Computed values

Formula; Space group; Case; Method; Remark; Result; experiment
PtTa4C4Sn; P3m1; at 4.5 GPa; DFT-PBEsol; -; ΔV/V -2.392 %; -
CuPt-ordered In₂SbAs; R3m; biaxially strained by -2.4% in the (0001) plane; DFT-PBEsol; -; "elastic strain energy 11.46 meV atom⁻¹; mean in-plane stress σ∥ (positive = tensile) -2.512 GPa"; -
thallium tetrachloroaluminate; I4/mcm; -; DFT-PBE; -; average volume per atom 27 Å³/atom; -
Hf₂Ti₃C₅; R3̄m; -; PET-MAD-S 1.6 (machine-learned potential); -; lowest optical phonon frequency at Γ (imaginary shown as negative) 100.5 cm^-1; -
AlBP₂; R3m; -; DFT (LDA); -; "lattice parameter a 3.487 Å; unit-cell parameter c 17.77 Å; density 2.655 g/cm3; average nearest-neighbor distance 2.066 Å"; -
tungsten disulphide; P6₃/mmc; biaxially strained by +2% in the (0001) plane; GW (G₀W₀@LDA); -; theoretical band gap 1.2 eV; unstrained WS2 (2H, P63/mmc): band gap = 1.3 eV (indirect)
PrN; Fm-3m; +1% biaxial strain in the (001) plane; DFT (LDA); -; theoretical band gap 0.0 eV; unstrained PrN (Fm-3m): smallest direct gap = 1.03 eV (optical absorption edge)
Mg₂CdZnO₄; P4mm; uniaxial ε_[110] = +1.6%, ε⊥ = 0; DFT-PBEsol; -; lowest optical phonon frequency at Γ (imaginary shown as negative) 81.70 cm^-1; -
Na₂ZnO₂; Ibam; -; PBEsol+D3(BJ); -; conduction-band effective mass 0.29 mₑ; -
HfZr₂CN₂; C2/m; -; DFT-r2SCAN; doubtful: it includes the strain energy of another functional's geometry; ΔHf -1.7 eV/atom; -
LaYGa₂O₆; R32; -; DFT (LDA); doubtful: it includes the strain energy of another functional's geometry; ΔHf -3.0 eV/atom; -
AuAg; P6̄m2; -; PET-OMAD-S (machine-learned potential); -; average volume per atom 17 Å³/atom; -
Na2LiScF6; Fm-3m; -; DFT-PBE; -; theoretical band gap 6.2 eV; -
wurtzite indium(III) nitride; P6₃mc; -; PBE+D3(BJ); -; compression modulus 128 GPa; bulk modulus = 126 GPa (wurtzite)
TiPN₃; Amm2; -; DFT-r2SCAN; doubtful: it includes the strain energy of another functional's geometry; ΔHf -0.9 eV/atom; -
InGa₂AlSe₆; R3; -; DFT-PBEsol; -; average volume per atom 22 Å³/atom; -
PbZrO3; P4mm; -; DFT-PBEsol; -; theoretical smallest valence-to-conduction band gap at the same k-point 2.553 eV; -
romarchite (stannous oxide); -; biaxially strained by -1.5% in the (001) plane; DFT-PBE; -; total DOS at the Fermi energy 0.038 states/eV per atom; -
anti-Ruddlesden-Popper Ca₄P₂O; -; -; WC; -; theoretical band gap 1.2 eV; -
Sr₃P₂As₄I₄; P3m1; -; PET-OMAD-S (machine-learned potential); doubtful: it relaxed to a cell whose proportions differ from the given one's by over 8%; lowest optical phonon frequency at Γ (imaginary shown as negative) -74.76 cm^-1; -
WPtS₄; P2/m; under an applied pressure of 1.5 GPa; rVV10; -; electronic density of states near the Fermi level (within about 0.2 eV) 0.485 states/eV per atom; -
Ge₂Sc₂Te₅; P3̄m1; biaxially strained by +2.4% in the (0001) plane; HSEsol; -; theoretical smallest valence-to-conduction band gap at the same k-point 1.063 eV; -
B₂NAs; Cmm2; -; DFT-r2SCAN; doubtful: it includes the strain energy of another functional's geometry; ΔHf 0.0 eV/atom; -
Cu₃TeS₃Cl; R3m; (101̄0) in-plane biaxial strain of -2.4%, no out-of-plane cell relaxation; DFT-PBE; doubtful; static k value 13; -
Cd₂SeTe; Cm; biaxially strained by +1% in the (001) plane; PBEsol+D3(BJ); -; theoretical band gap 0.3 eV; -
Fe₃AlH; Pm3̄m; uniaxial ε_[110] = -2.4%, ε⊥ = 0; MACE-MPA-0 (machine-learned potential); -; "elastic strain energy 6.187 meV atom⁻¹; longitudinal stress in uniaxial tension (+) or compression (−) -8.785 GPa"; -
NaCrP₂S₇; C2; -; PET-OMat-S (machine-learned potential); without LO-TO splitting; highest phonon wavenumber at q = 0 (without LO–TO splitting) 567 cm^-1; -
MnFePtNi; Pmmm; +3% biaxial strain in the (010) plane; DFT-PBEsol; not the ground state; magnetic moment 1.4 μB/atom; -
CuNiVO₄; Cmcm; -; PBE+U; -; average volume per atom 11 Å³/atom; -
yttrium orthoaluminate; R32; under an applied pressure of 8 GPa; DFT-PBEsol; without LO-TO splitting; highest phonon wavenumber at q = 0 (without LO–TO splitting) 732 cm^-1; -
Co4GeP; P-6m2; -; SevenNet-0 (machine-learned potential); -; ΔHf -0.2 eV/atom; -
δ-AuSn; P6₃/mmc; under an applied pressure of 1 GPa; DFT-PBEsol; -; "electronic density of states near the Fermi level (within about 0.2 eV) 0.316 states/eV per atom; mean carrier speed at the Fermi energy 11.40 10⁵ m/s; polarization-averaged intraband plasma energy 7.408 eV; basal-plane Drude plasma energy ħω_p 7.629 eV; intraband plasma frequency ωp (E ∥ c) 6.944 eV; directionally averaged resistivity–mean free path product 10.82 10⁻¹⁶ Ω m²"; -